Calculated properties

r2SCAN, from the Fermi surface predicts that spinel Rh2CuSe4 has a mean free-carrier plasma frequency ω_pl of 1.91 eV.

HSE predicts that Pb(C3H2O2N3)Br·H2O (Pna21) has a cell volume per atom of 13.3 Å3/atom. As measured, Pb(C3H2O2N3)Br·H2O (Pna21) has a volume of 12.76 Å³/atom (298 K, diffraction).

r²SCAN gives V5C2 (No. 15) a cell volume per atom of 10.6 Å3/atom.

r2SCAN+rVV10 gives Ag2Br3 (R-3c) a cell volume per atom of 25.8 Å3/atom.